crystal  measured  functional  compression modulus [GPa]
cubic calcium titanate  CaTiO3 (Pnma): bulk modulus 167.1 GPa (polycrystal, pulse-echo ultrasonics)  SevenNet-0 (machine-learned potential)  176